{"formula": "cementite-type Pd3Si", "xc": "OFR2", "volume [Å³ per atom]": 14.3}
{"formula": "B2 cesium iodide", "xc": "r²SCANh", "Debye temperature [K]": 116, "measured": "Debye temperature 101 K (CsCl type, 298 K, diffraction, X-ray Debye-Waller factors)"}
{"formula": "calcite-type ferric borate", "sg": "R-3c, No. 167", "xc": "r²SCAN+rVV10", "remark": "without LO-TO splitting", "highest zone-center phonon frequency [cm⁻¹]": 1219}
{"formula": "potassium iodide", "sg": "Fm-3m, No. 225", "xc": "DFT-PBEsol", "remark": "without LO-TO splitting", "highest zone-center phonon frequency [cm⁻¹]": 99, "measured": "KI (Fm-3m): highest zone-centre phonon 101 cm⁻¹ (film, far-infrared transmission)"}
{"formula": "rock-salt silver(I) bromide", "sg": "Fm-3m, No. 225", "xc": "RPBE", "remark": "without LO-TO splitting", "highest zone-center phonon frequency [cm⁻¹]": 44, "measured": "highest zone-centre phonon 85 cm⁻¹ (25 K, far-infrared reflection)"}
{"formula": "Hg3AsS4Br", "sg": "P63mc, No. 186", "xc": "r²SCANh", "lattice constant a [Å]": 7.487, "lattice constant c [Å]": 9.644, "measured": "a = 7.43, c = 9.364 Å (hexagonal)"}
{"formula": "BaTiSi3O9", "sg": "P-6c2, No. 188", "xc": "HSEsol", "lattice constant a [Å]": 6.595, "lattice constant c [Å]": 9.741, "measured": "a = 6.6, c = 9.71 Å (benitoite)"}
{"formula": "cubic pyrochlore Cd2Re2O7", "xc": "r²SCAN0", "spin moment of Re [μB]": 0.99}
{"formula": "CuSO4·5H2O", "sg": "P-1", "xc": "rev-vdW-DF2", "formation energy [eV per atom]": -1.07, "measured": "formation enthalpy -2280 kJ/mol for CuSO4(H2O)5 (triclinic)"}
{"formula": "KV4O10", "sg": "Cmcm, No. 63", "xc": "DFT (LDA)", "net magnetic moment [μB per atom]": 0.00}
{"formula": "BaTm2ZnO5", "sg": "Pnma, No. 62", "xc": "revPBE+D3", "electronic permittivity": 4.48}
{"formula": "Cs2AgVS4", "sg": "Fddd, No. 70", "xc": "DFT-r2SCAN", "lattice constant a [Å]": 5.850, "lattice constant b [Å]": 14.186, "lattice constant c [Å]": 24.556, "measured": "a = 5.846, b = 13.943, c = 24.241 Å (on the paper's own axes)"}
{"formula": "V2GeC", "sg": "P63/mmc", "xc": "r²SCAN+D3", "bulk modulus [GPa]": 206, "measured": "bulk modulus 165 GPa (MAX phase)"}
{"formula": "magnesium thiogallate", "sg": "C2/c, No. 15", "xc": "r²SCAN+D4", "lattice constant a [Å]": 12.737, "lattice constant b [Å]": 22.532, "lattice constant c [Å]": 6.386, "cell angle β [degrees]": 108.67}
{"formula": "Tl2Ba2CaCu2O8", "sg": "I4/mmm", "xc": "vdW-DF-cx", "net magnetic moment [μB per atom]": 0.00}
{"formula": "zircon-type cerium orthovanadate", "xc": "PBE0", "isotropic shear modulus [GPa]": 39.9, "isotropic Young's modulus [GPa]": 107, "isotropic Poisson's ratio": 0.348, "elastic constant C11 [GPa]": 201, "elastic constant C12 [GPa]": 37.0, "elastic constant C13 [GPa]": 78.9}